formula  space group  method  remark  result  measured
C7H5FO2  P21/c  HSE06  -  theoretical minimum direct energy gap 4.49 eV; theoretical energy gap including spin-orbit interaction 4.37 eV  -
BiK2HCl6  No. 1  HSE06  -  theoretical minimum direct energy gap 4.87 eV; theoretical energy gap including spin-orbit interaction 3.87 eV; theoretical spin-orbit-corrected direct band-gap energy 3.92 eV  -
Rb2KLuBr6  Fm-3m  HSE06  -  theoretical minimum direct energy gap 5.22 eV; theoretical energy gap including spin-orbit interaction 5.13 eV  -
Ni2CdK3F9  No. 164  HSE06  -  theoretical minimum direct energy gap 5.94 eV  -
LiN2H6Br  No. 15  HSE06  -  theoretical minimum direct energy gap 5.58 eV; theoretical energy gap including spin-orbit interaction 5.40 eV  -
RbAuS2O8  No. 12  HSE06  -  theoretical minimum direct energy gap 2.96 eV; theoretical energy gap including spin-orbit interaction 3.05 eV; theoretical spin-orbit-corrected direct band-gap energy 3.05 eV  -
ordered CdTe0.75Se0.25  No. 160  HSE06  -  theoretical minimum direct energy gap 1.19 eV; theoretical energy gap including spin-orbit interaction 0.90 eV; theoretical spin-orbit-corrected direct band-gap energy 0.90 eV  -
Mn2Na2Si2O7  No. 14  HSE06  -  theoretical minimum direct energy gap 3.91 eV  -
Sb2Se3  No. 167  HSE06  -  theoretical minimum direct energy gap 0.63 eV; theoretical energy gap including spin-orbit interaction 0.29 eV; theoretical spin-orbit-corrected direct band-gap energy 0.41 eV  Sb2Se3 (phase not stated): smallest direct gap = 1.17 eV (polycrystal, stoichiometric), band gap = 1.2 eV (direct, approximate)
cubic antiperovskite Mg3SbN  -  r2SCAN  -  theoretical minimum direct energy gap 1.35 eV; theoretical energy gap including spin-orbit interaction 1.08 eV  Mg3SbN (Pm-3m): smallest direct gap = 1.3 eV (film, 295 K, optical absorption onset)
CaFr2H4  No. 139  HSE06  -  theoretical minimum direct energy gap 3.72 eV; theoretical energy gap including spin-orbit interaction 3.65 eV; theoretical spin-orbit-corrected direct band-gap energy 3.68 eV  -
Co2CuBaF8  No. 2  HSE06  -  theoretical minimum direct energy gap 3.47 eV  -
Tl3TbAc2Te6  C2/m  HSE06  4f levels left out  theoretical minimum direct energy gap 2.04 eV; theoretical energy gap including spin-orbit interaction 1.34 eV; theoretical spin-orbit-corrected direct band-gap energy 1.82 eV  -
LuTiF6  Immm  HSE06  -  theoretical minimum direct energy gap 3.15 eV  -
TiRh2Sr4O9  No. 150  HSE06  -  theoretical minimum direct energy gap 3.82 eV; theoretical energy gap including spin-orbit interaction 3.83 eV  -
RhNiLa2O6  No. 14  HSE06  -  theoretical minimum direct energy gap 1.65 eV  -
ordered Sn0.5Ge0.5S  No. 6  r²SCAN+rVV10  -  theoretical minimum direct energy gap 0.88 eV; theoretical energy gap including spin-orbit interaction 0.19 eV  -
Pa2IBr8  C2/m  HSE06  -  theoretical minimum direct energy gap 0.82 eV  -
usovite-type Fe2MnCaBa2F14  -  r²SCAN+U  -  theoretical minimum direct energy gap 1.65 eV  -
Al2(SO4)(OH)3Cl·6H2O  C2/c  r²SCAN+rVV10  -  theoretical minimum direct energy gap 6.19 eV  -
ordered K1.5Na0.5PbO3  No. 12  HSE06  -  theoretical minimum direct energy gap 2.78 eV; theoretical energy gap including spin-orbit interaction 2.65 eV; theoretical spin-orbit-corrected direct band-gap energy 2.78 eV  -
Hg4Ag5P8Cl5  No. 12  HSE06  -  theoretical minimum direct energy gap 2.25 eV; theoretical energy gap including spin-orbit interaction 1.96 eV; theoretical spin-orbit-corrected direct band-gap energy 2.23 eV  -
C12H13N3O4  No. 9  r²SCAN+rVV10  -  theoretical minimum direct energy gap 3.17 eV  -
C11H8IN3O2  No. 2  HSE06  -  theoretical minimum direct energy gap 3.47 eV; theoretical energy gap including spin-orbit interaction 3.40 eV; theoretical spin-orbit-corrected direct band-gap energy 3.42 eV  -